Computed values

| crystal | space group | theory | remark | result | observed |
|---|---|---|---|---|---|
| KNaNb2O6 | Amm2 | HSE06 hybrid DFT | - | calculated least direct gap 3.86 eV | - |
| GaAlCr2O6 | R3, rhombohedral | HSE06 hybrid DFT | - | calculated least direct gap 4.62 eV; density 5.26 g/cm³; energy above competing phases 26 meV/atom | - |
| Bi3SbSe6 | Pmc2_1, orthorhombic | HSE06 hybrid DFT | - | calculated least direct gap 1.37 eV | - |
| HgW2Se2S2 | R-3m | HSE06 hybrid DFT | - | calculated least direct gap 0.92 eV; calculated band gap with spin-orbit coupling 0.68 eV | - |
| CuPt-ordered Ga2SbAs | R3m | HSE06 hybrid DFT | - | calculated least direct gap 0.10 eV; calculated band gap with spin-orbit coupling 0.00 eV | GaAs0.5Sb0.5 (alloy, F-43m): band gap = 0.81 eV |
| MgZrCl6 | P-31c | HSE06 hybrid DFT | - | calculated least direct gap 4.99 eV | - |
| aluminum telluride | P3_1, trigonal | HSE06 hybrid DFT | - | calculated least direct gap 2.25 eV; density 4.48 g/cm³; energy above competing phases 20 meV/atom | Al2Te3 (defect wurtzite): density = 4.5 g/cm³; Al2Te3 (hexagonal, P63mc): band gap = 2.3 eV |
| gallium(III) sulfide | R-3m, rhombohedral | HSE06 hybrid DFT | - | calculated least direct gap 1.44 eV | Ga2S3 (Cc): band gap = 3.2 eV |
| CsNbTeO6 | Imma, orthorhombic | DFT (PBEsol) | - | calculated least direct gap 2.65 eV | - |
| Sr4PtO6 | R-3c, rhombohedral | HSE06 hybrid DFT | - | calculated least direct gap 3.96 eV; calculated band gap with spin-orbit coupling 3.93 eV | - |
| OsAs4 | P2_1/c, monoclinic | HSE06 hybrid DFT | - | calculated least direct gap 0.87 eV | - |
| CsYO2 | P6_3/mmc, hexagonal | HSE06 hybrid DFT | - | calculated least direct gap 4.50 eV; calculated band gap with spin-orbit coupling 4.21 eV | - |
| Ba3Sc2O5F2 | I4/mmm, tetragonal | HSE06 hybrid DFT | - | calculated least direct gap 5.79 eV; calculated band gap with spin-orbit coupling 5.56 eV; density 5.39 g/cm³; energy above competing phases -8 meV/atom | - |
| KHgF3 | R3c, rhombohedral | HSE06 hybrid DFT | - | calculated least direct gap 2.82 eV; calculated band gap with spin-orbit coupling 2.68 eV | - |
| LiScNiSn | F-43m | HSE06 hybrid DFT | - | calculated least direct gap 1.13 eV; calculated band gap with spin-orbit coupling 0.61 eV | - |
| Tb19As7Se18 | P1, triclinic | HSE06 hybrid DFT | 4f levels left out | calculated least direct gap 1.21 eV; calculated band gap with spin-orbit coupling 0.83 eV | - |
| CuAlO(OH)2 | P2_1, monoclinic | HSE06 hybrid DFT | - | calculated least direct gap 4.52 eV | - |
| Cs2GeTeSe2 | C2/m, monoclinic | HSE06 hybrid DFT | - | calculated least direct gap 1.83 eV; calculated band gap with spin-orbit coupling 1.72 eV; density 4.07 g/cm³; energy above competing phases 12 meV/atom | - |
| KNbSe2 | R3m | HSE06 hybrid DFT | - | calculated least direct gap 1.39 eV; calculated band gap with spin-orbit coupling 1.19 eV | - |
| Sr5Cr2N6 | C2/c, monoclinic | HSE06 hybrid DFT | - | calculated least direct gap 1.43 eV | - |
| Tb7Cu3Te12 | P1, triclinic | HSE06 hybrid DFT | 4f levels left out | calculated least direct gap 1.69 eV; calculated band gap with spin-orbit coupling 0.65 eV | - |
| MnSbS2Br | C2/m | HSE06 hybrid DFT | - | calculated least direct gap 2.42 eV | - |
| zinc tetrafluoroberyllate | I4_1/amd, tetragonal | PBE0 | - | calculated least direct gap 8.95 eV; density 4.15 g/cm³ | - |
| Ba3Cu2Sc2O5Se2 | I4/mmm | HSE06 hybrid DFT | - | calculated least direct gap 2.80 eV; calculated band gap with spin-orbit coupling 2.71 eV | band gap = 3.05 eV (powder, diffuse reflectance), band gap = 3.09 eV (powder, diffuse reflectance) |
| Tm2V2O7 | Fd-3m | HSE06 hybrid DFT | 4f levels left out | calculated least direct gap 2.40 eV | - |
| Bi2OSe2 | P4/nmm, tetragonal | HSE06+D3 | - | calculated least direct gap 1.02 eV; calculated band gap with spin-orbit coupling 0.38 eV; density 8.60 g/cm³; energy above competing phases 37 meV/atom | - |
| BaSrO2 | R-3m, rhombohedral | HSE06 hybrid DFT | - | calculated least direct gap 4.00 eV | - |
| La3RhO7 | Cmcm, orthorhombic | HSE06 hybrid DFT | - | calculated least direct gap 1.24 eV | - |
| Ca2Y2HfSi3O13 | P-1, triclinic | HSE06 hybrid DFT | - | calculated least direct gap 6.94 eV | - |
| In8W7Se14S8 | R3 | HSE06 hybrid DFT | - | calculated least direct gap 1.03 eV; calculated band gap with spin-orbit coupling 0.91 eV | - |
| YSc3O6 | P2_1/m, monoclinic | HSE06 hybrid DFT | - | calculated least direct gap 4.27 eV | - |
| HgIn3Ge3TaO14 | R-3m | HSEsol | - | calculated least direct gap 2.52 eV; calculated band gap with spin-orbit coupling 2.27 eV; density 8.14 g/cm³; energy above competing phases 76 meV/atom | - |